{"compound": "TiTaAlN", "space_group": "P-6m2", "method": "PBEsol", "cell volume per atom [Å³ per atom]": 13.3}
{"compound": "Ca2Rh3In", "space_group": "R-3m", "method": "PBEsol", "cell volume per atom [Å³ per atom]": 18.7}
{"compound": "NaAg4Cl5", "space_group": "I4/mmm", "system": "-0.75% axial strain in the [001] direction", "method": "r²SCAN", "cell volume per atom [Å³ per atom]": 21.4}
{"compound": "B5PAsSb3", "space_group": "R3m", "system": "+0.75% biaxial strain in the (10-10) plane", "method": "PBEsol", "cell volume per atom [Å³ per atom]": 15.9}
{"compound": "GaAl3N2P2", "space_group": "P3m1", "system": "+1.5% biaxial strain in the (0001) plane", "method": "WC", "cell volume per atom [Å³ per atom]": 15.7}
{"compound": "CdMgSSe", "space_group": "R3m", "method": "MACE-MPA-0 (machine-learned potential)", "cell volume per atom [Å³ per atom]": 26.7}
{"compound": "In5GaAs2Sb4", "space_group": "C2", "system": "(001)-plane biaxial strain: +4.5%", "method": "PET-OMAD-S (machine-learned potential)", "cell volume per atom [Å³ per atom]": 32.7}
{"compound": "cubic calcium metasilicate perovskite", "system": "(110)-plane biaxial strain: +4.5%", "method": "B1WC", "cell volume per atom [Å³ per atom]": 9.6, "experiment": "unstrained CaSiO3 (P-1): volume = 13.26 Å³/atom (diffraction)"}
{"compound": "NbRuNiCu", "space_group": "Pmmm", "method": "TM", "cell volume per atom [Å³ per atom]": 13.1}
{"compound": "barium hexafluorostannate", "space_group": "Cmme", "method": "SCAN+rVV10", "cell volume per atom [Å³ per atom]": 14.4}
{"compound": "CoIr3Sb4Se4", "space_group": "R3", "method": "BLYP+U", "cell volume per atom [Å³ per atom]": 21.6}
{"compound": "TiNbCN", "space_group": "P21/m", "method": "r²SCAN+D3(BJ)-ATM", "cell volume per atom [Å³ per atom]": 10.4}
{"compound": "ScSI", "space_group": "R-3m", "method": "optB86b-vdW", "cell volume per atom [Å³ per atom]": 27.2}
{"compound": "GeBi2Te4", "space_group": "R-3m", "system": "-1.5% uniaxial strain along [1-100]", "method": "rVV10", "cell volume per atom [Å³ per atom]": 33.7, "experiment": "unstrained GeBi2Te4 (R-3m): volume = 29.61 Å³/atom (diffraction)"}
{"compound": "NaAlSe2", "space_group": "C2/c", "system": "(001)-plane biaxial strain: +0.8%", "method": "r²SCAN-L", "cell volume per atom [Å³ per atom]": 24.9}
{"compound": "chalcopyrite zinc tin arsenide", "space_group": "I-42d", "method": "PET-MAD-S 1.6 (machine-learned potential)", "cell volume per atom [Å³ per atom]": 25.3, "experiment": "volume = 25.04 Å³/atom (diffraction)"}